DFT results

crystal & symmetry & method & shear modulus G [GPa] & E-modulus [GPa] & lab value \\
\hline
Al2BiTe4 & P4/nnc & r2SCAN+rVV10 & 17 & 41 & - \\
ZnLi6O4 & Cmcm & DFT-r2SCAN & 58 & 143 & - \\
Zr5Au2N4 & R-3m & DFT-r2SCAN & 90 & 234 & - \\
CrB-type zirconium cobalt & - & DFT-r2SCAN & 42 & 114 & ZrCo (Pm-3m): shear modulus 49.2 GPa (polycrystal, 296 K, ultrasonic), Young's modulus 132 GPa (polycrystal, 296 K, ultrasonic) \\